With HSE06, we obtain for silica (SiO2) (space group I4/mmm) a calculated min. direct gap of 7.26 eV and a calculated energy gap including spin-orbit interaction of 7.26 eV. Measurements on SiO2 (P42/mnm) find an optical gap of 8.75 eV (single crystal, 290 K, optical absorption threshold). Measurements on SiO2 (phase not stated) find a band gap of 9.0 eV (indirect).
With r2SCAN, we obtain for Ca2GaVO6 (space group P21/c) a calculated min. direct gap of 2.27 eV.
With HSE06, we obtain for C2H5ClN4 (space group P21/c) a calculated min. direct gap of 5.58 eV and a calculated energy gap including spin-orbit interaction of 5.57 eV.
Calculations on UAg2Cs3Br9 (space group P-3m1) with HSE06 yield a calculated min. direct gap of 1.87 eV.
Calculations on C13H12F2N2O4 (space group Pc) with HSE06 yield a calculated min. direct gap of 4.41 eV and a calculated energy gap including spin-orbit interaction of 4.05 eV.
With HSE06, we obtain for RaMnO2Br (space group Cmcm) a calculated min. direct gap of 4.67 eV and a calculated energy gap including spin-orbit interaction of 4.59 eV.
Calculations on ZnCs2O2 (space group P21/c) with r2SCAN yield a calculated min. direct gap of 2.26 eV.
Calculations on AlSeBr7 (space group Pc) with HSE06 yield a calculated min. direct gap of 3.17 eV and a calculated energy gap including spin-orbit interaction of 3.06 eV.
With HSE06, we obtain for IrPSe (space group P213) a calculated min. direct gap of 2.73 eV, a calculated energy gap including spin-orbit interaction of 2.22 eV and a calculated smallest same-k valence-to-conduction gap with SOC of 2.69 eV.
Calculations on SnPb4Se5 (space group R-3m) with r2SCAN+rVV10 yield a calculated min. direct gap of 0.31 eV and a calculated energy gap including spin-orbit interaction of 0.08 eV.
With HSE06, we obtain for SnSb2Se5 (space group P1) a calculated min. direct gap of 2.24 eV, a calculated energy gap including spin-orbit interaction of 1.98 eV and a calculated smallest same-k valence-to-conduction gap with SOC of 2.20 eV.
Calculations on KRbB2Br8 (space group R-3) with r2SCAN+rVV10 yield a calculated min. direct gap of 5.18 eV.
With HSE06, we obtain for Sr3ScRhO6 (space group R-3c) a calculated min. direct gap of 4.26 eV and a calculated energy gap including spin-orbit interaction of 4.20 eV.
With r2SCAN, we obtain for VBO4 (space group I-4) a calculated min. direct gap of 3.31 eV.
With GW (G0W0 from r2SCAN), we obtain for AgZnGaTe3 (space group Cm) a calculated min. direct gap of 1.11 eV, a spectral weight of the quasiparticle peak at the VBM of 0.75, a Z_CBM of 0.77, a calculated energy gap including spin-orbit interaction of 1.00 eV and a calculated smallest same-k valence-to-conduction gap with SOC of 1.00 eV.
Calculations on Al2GeBr8 (space group C2/m) with HSE06 yield a calculated min. direct gap of 4.40 eV and a calculated energy gap including spin-orbit interaction of 4.19 eV.
Calculations on ThPaSbN2 (space group I4mm) with HSE06 yield a calculated min. direct gap of 0.66 eV, a calculated energy gap including spin-orbit interaction of 0.35 eV and a calculated smallest same-k valence-to-conduction gap with SOC of 0.38 eV.
Calculations on LiNaKBr3 (space group P21/m) with HSE06 yield a calculated min. direct gap of 5.54 eV, a calculated energy gap including spin-orbit interaction of 5.40 eV and a calculated smallest same-k valence-to-conduction gap with SOC of 5.40 eV.
With HSE06, we obtain for OsCs2Cl5F (space group I4mm) a calculated min. direct gap of 1.86 eV.
Calculations on NaBa3Y3Si6O20 (space group Ama2) with r2SCAN yield a calculated min. direct gap of 5.48 eV.
Calculations on BaAs3 (space group P21/c) with r2SCAN+rVV10 yield a calculated min. direct gap of 1.44 eV.
Calculations on C4H12N2O10Se2V2 (space group P21/c) with HSE06 yield a calculated min. direct gap of 4.30 eV and a calculated energy gap including spin-orbit interaction of 4.24 eV.
Calculations on VMoS4 (space group P-6m2) with HSE06 yield a calculated min. direct gap of 0.68 eV.
Calculations on TlPaNpO6 (space group Imma) with r2SCAN yield a calculated min. direct gap of 1.98 eV and a calculated energy gap including spin-orbit interaction of 1.61 eV.
Calculations on CdMgSe2 (space group Cm) with HSE06 yield a calculated min. direct gap of 2.52 eV, a calculated energy gap including spin-orbit interaction of 2.39 eV and a calculated smallest same-k valence-to-conduction gap with SOC of 2.39 eV.
With r2SCAN+rVV10, we obtain for TlZnSb (space group Pnma) a calculated min. direct gap of 0.38 eV and a calculated energy gap including spin-orbit interaction of 0.00 eV.
Calculations on IrInO4 (space group I41md) with HSE06 yield a calculated min. direct gap of 1.19 eV.
Calculations on IrRhTa2Ge2 (space group Pm) with HSE06 yield a calculated min. direct gap of 1.62 eV, a calculated energy gap including spin-orbit interaction of 1.58 eV and a calculated smallest same-k valence-to-conduction gap with SOC of 1.58 eV.
Calculations on RhBaKH6 (space group F-43m) with HSE06 yield a calculated min. direct gap of 4.32 eV, a calculated energy gap including spin-orbit interaction of 4.29 eV and a calculated smallest same-k valence-to-conduction gap with SOC of 4.32 eV.
With HSE06, we obtain for Na5SrTaP4 (space group Cc) a calculated min. direct gap of 2.17 eV, a calculated energy gap including spin-orbit interaction of 1.98 eV and a calculated smallest same-k valence-to-conduction gap with SOC of 2.17 eV.
With HSE06, we obtain for Mn3Si2Se6 (space group P-31c) a calculated min. direct gap of 2.39 eV.
Calculations on Sc3SBr7 (space group P3m1) with r2SCAN+rVV10 yield a calculated min. direct gap of 2.81 eV.